PET-OMAD-S (machine-learned potential) run on SrYKSe3 (Cmcm) (remark: doubtful: the cell's symmetry or starting geometry may have kept it from a lower structure) finished: V/N = 52.8 A^3/atom
GGA-PBEsol run on Ta2WGe2 (P4/mbm) finished: V/N = 15.9 A^3/atom
GGA-PBEsol run on La2Pd2Ag (Cmmm), (001) plane strained biaxially by -3% finished: V/N = 22.9 A^3/atom
GGA-PBEsol run on wolframite-type GaTaO4 (P2/c), (010) plane strained biaxially by -2% finished: V/N = 10.4 A^3/atom
GGA-PBEsol run on RhCu7 (P-6m2), pressure: 10 GPa finished: V/N = 12.1 A^3/atom
MACE-MPA-0 (machine-learned potential) run on LuCu2O4 (I4_1/a) finished: V/N = 10.7 A^3/atom
SevenNet-l3i5 (machine-learned potential) run on FeS (P-6m2) (remark: not the ground state) finished: V/N = 12.4 A^3/atom; vs experimental value: FeS (P-62c): volume 15.09 Å³/atom (diffraction)
PET-OMat-S (machine-learned potential) run on NbAl6 (C2/m), uniaxial [001] strain of -0.8% finished: V/N = 16.7 A^3/atom
r²SCAN run on BaGa2B2S7 (R32) finished: V/N = 28.2 A^3/atom
GGA-PBEsol run on Ca2CoZn2 (Immm) finished: V/N = 20.5 A^3/atom
rigid-ion Morse (force field) run on α-Fe2O3, pressure: 5 GPa finished: V/N = 9.3 A^3/atom; vs experimental value: Fe2O3 (R-3c) at ambient pressure: volume 10.06 Å³/atom (diffraction)
PET-OMat-S (machine-learned potential) run on CdCr2VO6 (R3), R3-type order, 38% pairs of dissimilar atoms finished: V/N = 11.0 A^3/atom
r²SCAN run on Ti4GaC2Se (P-6m2) finished: V/N = 13.6 A^3/atom
HSE run on NbW3Ni4Ge4 (Pm), (001) plane strained biaxially by -0.75% finished: V/N = 13.4 A^3/atom
GGA-PBEsol run on Na2Sb2SeS3 (R-3m) finished: V/N = 23.2 A^3/atom
r²SCAN run on Ga6PAs5 (R3) finished: V/N = 22.3 A^3/atom
rVV10 run on Ta2O5 (C2/m) (remark: doubtful) finished: V/N = 14.3 A^3/atom; vs experimental value: Ta2O5 (Pmmm): volume 12.73 Å³/atom (diffraction)
WC run on delta′-Ti2N (I4_1/amd), uniaxial [001] strain of +2.4% finished: V/N = 12.6 A^3/atom; vs experimental value: unstrained Ti2N (I41/amd): volume 12.58 Å³/atom (diffraction)
GGA-PBEsol run on V6WFe (Amm2), (001) plane strained biaxially by -0.5% finished: V/N = 12.8 A^3/atom
DFT-LDA run on CuS2C2O6Cl6 (P-1) (remark: doubtful) finished: V/N = 15.1 A^3/atom
r²SCAN+D3(BJ) run on TaSn2SSe5 (P3m1), (0001) plane strained biaxially by -1.5% finished: V/N = 23.8 A^3/atom
rVV10 run on C6H14N2Te10 (P-1) finished: V/N = 17.9 A^3/atom
WC run on K3SF (Pm-3m) finished: V/N = 24.9 A^3/atom
rev-vdW-DF2 run on Hf4TiSe5Te5 (P3m1), +0.75% uniaxial strain along [1-100] finished: V/N = 26.8 A^3/atom